DFT results

crystal  symmetry  case  theory  remark  result  experiment
HfZrO4  P21/c  [001]–[010] shear strain: +1.12%  HSE06@PBE  -  computed smallest direct gap 5.755 eV  -
Pt6GeSi2  P31m  (0001) biaxial strain, ε = +2.25%  PBEsol  -  lattice constant a 6.746 Å  -
K4SrSe2F2  P4/mmm  -1.2% axial strain in the [001] direction  PBE+D3(BJ)  -  mean transverse strain 0.007 %  -
TaCo3  Pm-3m  at the lattice parameters of TaRu3  PW91  -  density of states within about 0.2 eV of the Fermi level 1.046 states/eV per atom; mean Fermi velocity 1.917 10⁵ m/s; spin polarisation near the Fermi level -93.58 %; shear modulus (Hill average) 52.48 GPa; Young's modulus (Hill average) 130.2 GPa; elastic constant C11 121.7 GPa  -
CdPbSb2  P-4m2  2 GPa  AM05  -  volume 34.6 Å³ per atom  -
CrHfCN  Cm  -  PBEsol  -  volume 10.2 Å³ per atom  -
CsBiNb2O7  P4/mmm  -  MACE-MPA-0 (machine-learned potential)  -  volume 16.3 Å³ per atom  -
W3NbS4Se4  P-6m2  -  PBE+D3(BJ)  -  energy of formation -0.80 eV per atom  -
TiMo  Pm-3m  -  r2SCAN  -  lattice constant a 3.153 Å; density 7.622 g/cm³; mean distance to the nearest neighbour 2.730 Å  -
GaAs  F-43m  at the lattice parameters of GaP  PBE0  -  computed smallest direct gap 2.576 eV  unstrained GaAs (zincblende, F-43m): band gap = 1.43 eV
Na6Se5O  P31m  at the lattice parameters of Na6S5O  PBE+D3(BJ)  doubtful  density of states within about 0.4 eV of the Fermi level 0.247 states/eV per atom  -
SnSiGe2  C2/m  +1% biaxial strain in the (001) plane  PET-OMat-S (machine-learned potential)  -  volume 26.1 Å³ per atom  -
InS  -  2D form  PBE0@PBE  -  ionization potential 7.22 eV  -
Mo3ReS5Se3  Cm  +1.2% biaxial strain in the (100) plane  GFN1-xTB (tight binding)  -  density of states within about 0.4 eV of the Fermi level 0.256 states/eV per atom  -
Ti3V3C2N4  C2/m  +2.4% biaxial strain in the (001) plane  PET-OMat-S (machine-learned potential)  -  volume 9.7 Å³ per atom  -
AgNbS3  R3c  -  MACE-MPA-0+D3(BJ) (machine-learned potential)  -  energy of formation -0.56 eV per atom  -
In5AlN4P2  Cm  -  PET-OMat-S (machine-learned potential)  without LO-TO splitting  top optical phonon 635 cm⁻¹  -
PbZrO3  Pnma  -  SevenNet-l3i5 (machine-learned potential)  -  energy relative to the Amm2 structure 1.22 meV/atom  -
Ti4InAlN2  P-6m2  (11-20) biaxial strain, ε = -1.2%  PBEsol  -  lattice constant a 2.988 Å; lattice constant c 13.56 Å; density 5.667 g/cm³; mean distance to the nearest neighbour 2.253 Å; shortest distance from Al to its first shell of neighbours 2.789 Å; longest distance from Al to its first shell of neighbours 3.032 Å  -
La2CuMn3Ge4  P-4m2  -  PBE  -  volume 19.0 Å³ per atom  -
PtPdGeSi  Pm  -  r2SCAN  -  density of states within about 0.2 eV of the Fermi level 0.274 states/eV per atom  -
CdZn3S4  P3m1  under uniaxial strain of +2.4% in the [1-100] direction, other dimensions fixed  PBEsol  -  computed band gap 1.44 eV  Cd0.25Zn0.75S (alloy, P63mc): band gap = 3.2 eV (film, optical absorption)
CdSiNSb  P3m1  -  PBEsol0  -  computed band gap 0.85 eV  -
Y2PF3  Cmmm  6 GPa  PBEsol  -  mean electron mass 0.85 electron masses  -
TiWO5  Amm2  -  PBE  -  volume 13.2 Å³ per atom  -
TiAs  P63/mmc  relaxed from P63/mmc  PET-OMat-S (machine-learned potential)  -  energy of formation -0.91 eV per atom  -
tetragonal PbTiO3  P4mm  +1.6% axial strain in the [001] direction  revPBE  -  volume 14.9 Å³ per atom  unstrained PbTiO3 (P4mm): volume = 12.66 Å³/atom (90 K, diffraction)
Cd2SSe  P4/mmm  under uniaxial strain of +1.6% in the [001] direction, other dimensions fixed  PBEsol+SOC  -  energy relative to the unstrained cell 2.124 meV/atom; uniaxial stress, positive in tension 1.953 GPa  -
SbGa7PAs7  Cm  -  PBE+D4  -  energy of formation -0.19 eV per atom  -
HfNb2CN2  Imm2  under uniaxial strain of +2.4% in the [010] direction, other dimensions fixed  PBE  -  computed band gap 0.00 eV  -
TaW4CN4  P-6m2  +1% biaxial strain in the (0001) plane  PBE  -  lattice constant a 2.934 Å; lattice constant c 14.30 Å; density 15.33 g/cm³; mean distance to the nearest neighbour 2.208 Å; shortest distance from Ta to its first shell of neighbours 2.234 Å; longest distance from Ta to its first shell of neighbours 2.234 Å  -
MoTe2  -  sheet, -1.6% uniaxial strain in its plane, at right angles to a shortest lattice vector  r2SCAN  -  ionization potential 5.04 eV  -